compound  space group  case  lab value  functional  remark  result
InGaNAs  Pmm2, orthorhombic  neutral In vacancy (VIn), 32-atom cell, chemical potentials of the pure elements  -  DFT (LDA)  doubtful: it includes the strain energy of another functional's geometry  formation energy 0.88 eV
Zr3TaSe8  R-3m  sheet, 1 layer  -  r²SCAN+rVV10  -  cleaving energy 0.29 J m-2
NaLi3NpO5  Cm  -  -  HISS  -  atomic volume 10.5 Å3/atom
Fe4IrAl5  P4/mmm  -  -  DFT-r2SCAN  doubtful: it relaxed to a cell whose proportions differ from the given one's by over 8%  magnetization M 0.68 μ_B/atom
Cd2Zn4S3Te3  P3m1, trigonal  Sb dopant on a Cd site (SbCd) (next to 3 S and 1 Te), 1/8 substitution  -  DFT-PBEsol  -  substitutional energy 2.37 eV
tetragonal PtS  -  Si dopant on a S site (SiS), 1/16 substitution  -  SCAN+rVV10  -  net spin magnetic moment per cell 1.946 μ_B; largest local spin magnetic moment μ_spin 0.152 μ_B
Ba5Ga  P4/mmm  (110) surface, 8.8 Å film  -  PET-MAD-S 1.6 (machine-learned potential)  -  surface energy per unit area 0.33 J m-2
TeS2  C2, monoclinic  2D sheet, 2 ML  -  r²SCAN+D3(BJ)  -  average electron effective mass 0.66 m0
magnesium nickel oxide MgNiO3  R-3, rhombohedral  -  -  PET-OMAD-S (machine-learned potential)  without LO-TO splitting  highest-frequency Γ mode without LO–TO splitting 668 1/cm
M'-type YTaO4  -  -  a = 5.109, c = 5.296 Å (powder, synchrotron X-ray diffraction, on the paper's own axes)  DFT-HSE06  -  a-axis lattice constant 5.111 Å; b-axis lattice constant 5.475 Å; cell parameter along the c axis 5.292 Å
V3W2Al  P4/mmm  neutral W-on-Al antisite, 24-atom cell  -  DFT-HSE06  -  density of electronic states g(E) within roughly 0.4 eV on either side of the Fermi level 0.579 states/eV per atom
Cd4AsSe2I  I-42m, tetragonal  (100) face, 12.4 Å thick film  -  DFT-r2SCAN  -  E_vac − E_CBM 3.87 eV
samarium nickel silicide SmNi2Si2  I4/mmm, tetragonal  (100) face, 4.0 Å thick film  -  DFT-PBEsol  -  surface energy per unit area 1.67 J m-2
Y-Ru-Ga compound YRuGa3  Pm-3m, cubic  In dopant on a Ga site (InGa) (10-fold site), 1/18 substitution  -  DFT-HSE06  -  substitutional energy 0.66 eV
KCuC2  P42/mmc  neutral K interstitial, 32-atom cell  -  DFT-HSE06  -  calculated widest gap in the density of states around EF 2.764 eV; calculated gap between the highest occupied and lowest unoccupied levels 0.000 eV
hafnium cobalt silicide HfCoSi  Pnma, orthorhombic  -  -  DFT (LDA)  doubtful: it includes the strain energy of another functional's geometry  ΔEf -0.92 eV/atom